DFT results

Within DFT-PBEsol, monoclinic Sn3Ge4Se2Te5 (space group Cm, No. 8) is found to have a lattice parameter a of 7.304 Å, a lattice parameter b of 4.217 Å and a cell length c of 24.45 Å.
An In-for-Zn substitution (site 2 of 3) in rhombohedral AlZn3ScO6 (space group R3m, No. 160) (1 of 12 replaced) was studied in DFT-r2SCAN, where its lattice parameter a equals 3.227 Å, its cell length c equals 41.62 Å, its average distance from the dopant site to its 4 nearest neighbors equals 2.099 Å and its change in average atomic volume equals 1.883 %.
An In-for-Au substitution in tetragonal AuPt3 (space group P4/mmm, No. 123) (12.5% In-doped) was studied in DFT-r2SCAN, where its lattice parameter a equals 2.807 Å, its cell length c equals 8.079 Å, its average distance from the dopant site to its 12 nearest neighbors equals 2.850 Å and its change in average atomic volume equals 0.323 %.
Within DFT-r2SCAN, monoclinic Al9MoNbTa (space group Cm, No. 8) is found to have a lattice parameter a of 9.260 Å, a lattice parameter b of 3.875 Å and a cell length c of 11.32 Å.
Within DFT-r2SCAN, Cs2IrF6 (space group Fm-3m) is found to have a lattice parameter a of 9.029 Å.
A film with its surfaces parallel to the (010) planes of magnesium telluride (thickness: approx. 14 Å) was studied in DFT-PBEsol, where its lattice parameter a equals 4.531 Å, its lattice parameter b equals 6.786 Å, its average distance from each atom to its closest neighbor equals 2.761 Å and its vertical distance between the top and bottom atoms equals 11.79 Å.
monoclinic Si5C7 (space group Pm, No. 6) was studied in DFT-r2SCAN, where its lattice parameter a equals 5.305 Å, its lattice parameter b equals 3.014 Å and its cell length c equals 7.485 Å.
Within DFT-r2SCAN, a Ga-for-Cd substitution in sphalerite-type cadmium(II) selenide (1 of 16 replaced) is found to have a lattice parameter a of 6.130 Å, an average distance from the dopant site to its 4 nearest neighbors of 2.480 Å and a change in average atomic volume of -0.177 %.
Experiment gives KNbO3 (Amm2) a = 3.971, b = 5.693, c = 5.713 Å (orthorhombic perovskite, ceramic, 300 K, Amm2 setting, X-ray diffraction, on the paper's own axes). Within DFT-r2SCAN, orthorhombic potassium metaniobate is found to have a lattice parameter a of 3.968 Å, a lattice parameter b of 5.714 Å and a cell length c of 5.739 Å.
monoclinic Hg3Cd3S2Te4 (space group Pm, No. 6) was studied in DFT-r2SCAN, where its lattice parameter a equals 7.774 Å, its lattice parameter b equals 4.496 Å and its cell length c equals 11.02 Å.
A Sr-for-La substitution in tetragonal Ru2YLaSi2 (space group P4mm, No. 99) (12.5% Sr-doped) was studied in DFT-r2SCAN, where its lattice parameter a equals 4.230 Å, its cell length c equals 6.883 Å, its average distance from the dopant site to its 10 nearest neighbors equals 3.265 Å and its change in average atomic volume equals 0.361 %.
Within DFT-r2SCAN, a Bi-for-Pb substitution in cubic Hg3PbTe4 (space group P-43m, No. 215) (1 of 4 replaced) is found to have a lattice parameter a of 6.765 Å, an average distance from the dopant site to its 4 nearest neighbors of 3.048 Å and a change in average atomic volume of 0.158 %.
Measurements on LuSeH (P-6m2) find a = 3.747 Å. hexagonal LuSeH (space group P-6m2, No. 187) was studied in DFT-r2SCAN, where its lattice parameter a equals 3.744 Å, its cell length c equals 3.842 Å, its ρ_calc equals 9.079 g cm⁻³, its average distance from each atom to its closest neighbor equals 2.405 Å and its average distance from Se to its 12 nearest neighbors equals 2.892 Å.
tetragonal ordered In0.25Ga0.5Al0.25P (space group P-42m, No. 111) was studied in DFT-r2SCAN, where its lattice parameter a equals 5.561 Å and its cell length c equals 5.581 Å.
A Pt-for-Ru substitution in tetragonal Ru2LaBaGe2 (space group P4mm, No. 99) (1 of 8 replaced) was studied in DFT-r2SCAN, where its lattice parameter a equals 4.321 Å, its cell length c equals 7.975 Å, its average distance from the dopant site to its 4 nearest neighbors equals 2.564 Å and its change in average atomic volume equals -0.155 %.
Within r2SCAN+rVV10, Al substituting for S (site 4 of 8) in AsS2 (space group P21) (1 in 16) is found to have a lattice parameter a of 7.462 Å, a lattice parameter b of 10.31 Å, a cell length c of 7.626 Å, an average distance from the dopant site to its nearest neighbor of 2.200 Å and a change in average atomic volume of 2.799 %.
Within DFT-PBEsol, a Mn-for-Ti substitution in rhombohedral CuCo3TaTi (space group R3m, No. 160) (1 of 4 replaced) is found to have a lattice parameter a of 4.721 Å, a cell length c of 11.30 Å, an average distance from the dopant site to its 16 nearest neighbors of 2.756 Å and a change in average atomic volume of -0.799 %.
A Ta-for-Ti substitution (site 1 of 2) in tetragonal Ti3GeO8 (space group P-4m2, No. 115) (1 of 12 replaced) was studied in DFT-r2SCAN, where its lattice parameter a equals 3.755 Å, its cell length c equals 9.638 Å, its average distance from the dopant site to its 6 nearest neighbors equals 1.970 Å and its change in average atomic volume equals 1.002 %.
trigonal In3Au2 (space group P-3m1, No. 164) was studied in DFT-r2SCAN, where its lattice parameter a equals 4.568 Å and its cell length c equals 6.430 Å.
Within DFT-PBEsol, a film with its surfaces parallel to the (101) planes of Au4YLa (thickness: approx. 10 Å) is found to have a lattice parameter a of 3.746 Å, a lattice parameter b of 9.927 Å, an average distance from each atom to its closest neighbor of 2.939 Å and a vertical distance between the top and bottom atoms of 8.765 Å.
monoclinic In5Rh2 (space group C2/m, No. 12) was studied in DFT-r2SCAN, where its lattice parameter a equals 9.624 Å, its lattice parameter b equals 4.102 Å, its cell length c equals 7.894 Å, its ρ_calc equals 9.098 g cm⁻³, its average distance from each atom to its closest neighbor equals 2.729 Å and its lattice angle β of the conventional cell equals 114.0 degrees.
hexagonal InAuTi4C2 (space group P-6m2, No. 187) was studied in DFT-r2SCAN, where its lattice parameter a equals 3.099 Å and its cell length c equals 13.88 Å.
Within DFT-r2SCAN, an As-for-Se substitution (site 1 of 3) in orthorhombic BiAg3Se4 (space group Pmn2_1, No. 31) (1 of 16 replaced) is found to have a lattice parameter a of 8.486 Å, a lattice parameter b of 7.444 Å, a cell length c of 7.130 Å, an average distance from the dopant site to its 4 nearest neighbors of 2.584 Å and a change in average atomic volume of -0.603 %.
Within DFT-PBEsol, a Ce-for-La substitution (site 2 of 2) in rhombohedral NbLa2NaO6 (space group R3, No. 146) (1 of 6 replaced) is found to have a lattice parameter a of 5.824 Å, a cell length c of 14.31 Å, an average distance from the dopant site to its 6 nearest neighbors of 2.383 Å and a change in average atomic volume of -0.124 %.
Measurements on Hf2Ge (I4/mcm) find a = 6.574, c = 5.361 Å (CuAl2 type). Within DFT-r2SCAN, tetragonal Hf2Ge (space group I4/mcm, No. 140) is found to have a lattice parameter a of 6.607 Å and a cell length c of 5.276 Å.
Sc6PtCu5 (space group Cmmm) was studied in DFT-r2SCAN, where its lattice parameter a equals 4.578 Å, its lattice parameter b equals 13.78 Å, its cell length c equals 6.494 Å, its ρ_calc equals 6.344 g cm⁻³, its average distance from each atom to its closest neighbor equals 2.790 Å and its shortest interatomic distance equals 2.772 Å.
Experiment gives V3S4 (P63/m) a = 9.118, c = 3.304 Å (295 K, diffraction). Within DFT-r2SCAN, hexagonal trivanadium tetrasulfide (space group P6_3/m, No. 176) is found to have a lattice parameter a of 9.088 Å, a cell length c of 3.235 Å, a ρ_calc of 4.035 g cm⁻³, an average distance from each atom to its closest neighbor of 2.334 Å and an average distance from V to its 8 nearest neighbors of 2.479 Å.
trigonal ordered Sr0.5Ca0.5AgAs (space group P-3m1, No. 164) was studied in DFT-r2SCAN, where its lattice parameter a equals 4.499 Å and its cell length c equals 8.063 Å.
A S-for-Cl substitution in cubic PtFr2Cl6 (space group Fm-3m, No. 225) (1 of 24 replaced) was studied in DFT-r2SCAN, where its lattice parameter a equals 10.49 Å, its average distance from the dopant site to its nearest neighbor equals 2.271 Å and its change in average atomic volume equals 0.089 %.
A La-for-Mo substitution in delta1-molybdenum mononitride (5.56% La-doped) was studied in DFT-r2SCAN, where its lattice parameter a equals 2.890 Å, its cell length c equals 2.914 Å, its average distance from the dopant site to its 6 nearest neighbors equals 2.407 Å and its change in average atomic volume equals 4.609 %.
A Hg-for-In substitution (next to 4 As) in monoclinic In6As5Sb (space group C2, No. 5) (1 of 24 replaced) was studied in DFT-PBEsol, where its lattice parameter a equals 6.171 Å, its lattice parameter b equals 18.43 Å, its cell length c equals 6.158 Å, its average distance from the dopant site to its 4 nearest neighbors equals 2.630 Å and its change in average atomic volume equals -0.158 %.
A S-for-N substitution (next to 3 Nb, 1 Ta and 2 Zr) in orthorhombic ordered ZrTa0.25Nb0.75N2 (space group Amm2, No. 38) (1 of 16 replaced) was studied in DFT-r2SCAN, where its lattice parameter a equals 5.604 Å, its lattice parameter b equals 6.198 Å, its cell length c equals 10.74 Å, its average distance from the dopant site to its 6 nearest neighbors equals 2.413 Å and its change in average atomic volume equals 3.049 %.